Q: What does r2SCAN give for a (0 1 0)-oriented GeSi2O6 surface (space group #19)?
A: The valence band maximum below the vacuum level is 8.49 eV.

Task: estimate the r2SCAN result for Al2Mn3Si4 (space group #5).
Answer: theoretical band gap E_g 0.00 eV

Task: estimate the HSE06 result for NbAgO3 (space group #161).
Answer: static relative permittivity 40.8
As measured, NbAgO3 (Pbcm) has a static permittivity of 120 (powder, dielectric measurement at 1 MHz).

Task: estimate the r2SCAN result for Ni6ErSi4 (space group #187).
Answer: K_0 189 GPa